L10 AgAu by PET-OMat-S (machine-learned potential) → volume 18 Å³/atom
Al5GaN6 (Cm) by PET-MAD-S 1.6+D3(BJ) (machine-learned potential) → volume 10 Å³/atom
NiPd (R-3m) by DFT-PBE → volume 13 Å³/atom
1T-HfS2 (P-3m1) by PET-OMat-S+D3(BJ) (machine-learned potential) → volume 21 Å³/atom
H4Mg2MoO10W (P1) by DFT-PBEsol → volume 12 Å³/atom
Pb2SeTe (P4/mmm) by DFT-PBEsol → volume 31 Å³/atom
PtSe4Sn (C2/m) by PBE+D3(BJ) → volume 23 Å³/atom
B2Co3Lu (P6/mmm) by DFT-PBE → volume 11 Å³/atom [expt.: volume = 10.77 Å³/atom (diffraction)]
Cd2ClP (P3m1) by SevenNet-0+D3(BJ) (machine-learned potential) → volume 28 Å³/atom
tetragonal LaOCl (P4/nmm) by PET-OMat-S (machine-learned potential) → volume 20 Å³/atom [expt.: volume = 19.47 Å³/atom (293 K, diffraction)]
zinc-blende carborundum by PW91 → volume 11 Å³/atom [expt.: volume = 10.35 Å³/atom (diffraction)]
As2BaMoO8 (C2/m) by DFT-PBEsol → volume 15 Å³/atom